Computed values

According to PBEsol, Ti3S (space group R-3c, no. 167) (remark: without LO-TO splitting) has a highest zone-center phonon of 512 cm⁻¹.

At the r2SCAN level, BeAg2GeTe4 (space group I-42m, no. 121) (in the unit cell of BeAg2SnTe4) (remark: without LO-TO splitting) shows a highest zone-center phonon of 396 cm⁻¹.

According to r2SCAN, MoPt (space group Pmma, no. 51) (remark: without LO-TO splitting) has a highest zone-center phonon of 222 cm⁻¹.

According to PBEsol, AgZn2AlS4 (space group I-42m, no. 121) (remark: without LO-TO splitting) has a highest zone-center phonon of 441 cm⁻¹.

At the PET-MAD-S 1.6 (machine-learned potential) level, Ta2NbMoP4 (space group P3m1, no. 156) (remark: without LO-TO splitting) shows a highest zone-center phonon of 410 cm⁻¹.

According to r2SCAN, Rb2LiYI6 (space group Fm-3m, no. 225) (in the unit cell of Cs2LiYI6) (remark: without LO-TO splitting) has a highest zone-center phonon of 187 cm⁻¹.

At the rVV10 level, ZrVS3Se (space group P3m1, no. 156) (in the unit cell of ZrSnS3Se) (remark: without LO-TO splitting) shows a highest zone-center phonon of 306 cm⁻¹.

According to PBEsol, Li2ZnGeTe4 (space group I-4, no. 82) (remark: without LO-TO splitting) has a highest zone-center phonon of 345 cm⁻¹.

At the HSE12s level, L12 PtPd3 (space group Pm-3m) (remark: without LO-TO splitting) shows a highest zone-center phonon of 221 cm⁻¹.

At the vdW-DF3-opt1 level, Cs2HfCl4Br2 (space group C2/m) (remark: without LO-TO splitting) shows a highest zone-center phonon of 306 cm⁻¹.

At the PET-OMAD-S (machine-learned potential) level, Hf3ZrN (space group Pm-3m, no. 221) (remark: without LO-TO splitting) shows a highest zone-center phonon of 514 cm⁻¹.

At the PBEsol level, TaMoVCrC2 (space group P4mm, no. 99) (+2% strain along the [110] axis, no transverse cell relaxation) (remark: without LO-TO splitting) shows a highest zone-center phonon of 715 cm⁻¹.

At the PET-OMAD-S (machine-learned potential) level, PbHg4S4Se (space group R3m, no. 160) (remark: without LO-TO splitting) shows a highest zone-center phonon of 258 cm⁻¹.

At the r2SCAN level, Pd7Cu (space group Fm-3m, no. 225) (remark: without LO-TO splitting) shows a highest zone-center phonon of 240 cm⁻¹.

At the MACE-MPA-0 (machine-learned potential) level, Nb2AuC (space group R-3m, no. 166) (remark: without LO-TO splitting) shows a highest zone-center phonon of 453 cm⁻¹.

At the PBEsol level, Y2SiMoO8 (space group I-4, no. 82) (ε_biax = +2.4% in the (001) plane, all other strains zero) (remark: without LO-TO splitting) shows a highest zone-center phonon of 851 cm⁻¹.

According to PBEsol, low-temperature orthorhombic NaCN (space group Pmmn) (remark: without LO-TO splitting) has a highest zone-center phonon of 2128 cm⁻¹.

According to PBEsol, V2Rh (space group Fd-3m, no. 227) (remark: without LO-TO splitting) has a highest zone-center phonon of 489 cm⁻¹.

At the PBEsol level, Sn5S2Te3 (space group Cm, no. 8) (remark: without LO-TO splitting) shows a highest zone-center phonon of 207 cm⁻¹.

According to r2SCAN, PbO2 (space group C2/m, no. 12) (P = 3 GPa) (remark: without LO-TO splitting) has a highest zone-center phonon of 657 cm⁻¹. When PbO2 (P42/mnm) at ambient pressure is measured, the highest zone-centre phonon is 653 cm⁻¹ (Raman).

According to HSE06, Sc3CuGa5 (space group P-62m, no. 189) (remark: without LO-TO splitting) has a highest zone-center phonon of 254 cm⁻¹.

At the r2SCAN level, BC8 Si (remark: without LO-TO splitting) shows a highest zone-center phonon of 457 cm⁻¹. In experiments on Si (diamond cubic, Fd-3m), the highest zone-centre phonon is 520 cm⁻¹ (single crystal, micro-Raman).

According to r2SCAN, K5AuO2Te (space group P4/mmm, no. 123) (remark: without LO-TO splitting) has a highest zone-center phonon of 596 cm⁻¹.

According to PET-MAD-S 1.6 (machine-learned potential), PbBe4SSe4 (space group I-4m2, no. 119) (in the unit cell of CdBe4SSe4) (remark: without LO-TO splitting) has a highest zone-center phonon of 598 cm⁻¹.